Simulation summary

Task: estimate the r2SCAN+D4 result for C2H6Hg2O6S2 [C2/c] (at 6 GPa).
Answer: theoretical band gap 3.4 eV

Task: estimate the DD-RSH-CAM result for C4H12Br6O4Ta2 [P-1] (under biaxial strain of -4.5% in the (001) plane, other dimensions fixed).
Answer: theoretical band gap 4.9 eV

Q: What does HSE06 give for Hf2TaSe3Te3 [P3m1]?
A: The theoretical band gap is 0.0 eV.

Q: What does HSE06 give for BeCd2Te3 [Cmc21] (on the lattice of BeHg2Te3)?
A: The theoretical band gap is 2.2 eV.

Q: What does HSE06 give for LiS [P6_3/mmc]?
A: The theoretical band gap is 2.3 eV.

Q: What does HSE06 give for ZrSnSi2O8 [I-4] (biaxially strained by +1.5% in the (001) plane)?
A: The theoretical band gap is 4.6 eV.

Q: What does r2SCAN give for a nanosheet of PdNb2Se6 (keeping the PdNb2S6 lattice)?
A: The theoretical band gap is 0.0 eV.

Q: What does r2SCAN give for Fe4Co8SiGe3 [Pm-3m]?
A: The theoretical band gap is 0.0 eV.

Q: What does r2SCAN give for AgIrS2 [P-3m1] (keeping the NaIrS2 lattice)?
A: The theoretical band gap is 0.6 eV.

Q: What does LDA give for beta-SnS (+0.8% uniaxial strain parallel to [010]) (remark: doubtful: the gap is so narrow that the bands may be crossed or inverted)?
A: The theoretical band gap is 0.1 eV.
In the lab, unstrained SnS (alpha-SnS, orthorhombic Pnma) shows a band gap of 1.05 eV.

Q: What does HSE06 give for HfAlPd6 [P4/mmm]?
A: The theoretical band gap is 0.0 eV.

Task: estimate the HSE06 result for Sr2FeMoO6 [P4/mmm] (P4/mmm order with 67% unlike pairs) (remark: doubtful).
Answer: theoretical band gap 0.0 eV
In the lab, Sr2FeMoO6 (double perovskite, P4/mmm) shows a band gap of 0 eV (metallic, no gap).

Q: What does HSE06 give for Sr2BiSbO6 [R-3]?
A: The theoretical band gap is 3.3 eV.

Task: estimate the GW (G0W0 from PBEsol) result for Cs3H2F [I4/mmm].
Answer: theoretical band gap 4.8 eV

Q: What does r2SCAN give for In2Te5 [C2/m] (remark: doubtful: it relaxed to a cell whose proportions differ from the given one's by over 8%)?
A: The theoretical band gap is 0.0 eV.

Q: What does PBEsol give for RbAgF6 [R-3] (remark: doubtful: two programs disagree under PBEsol)?
A: The theoretical band gap is 1.6 eV.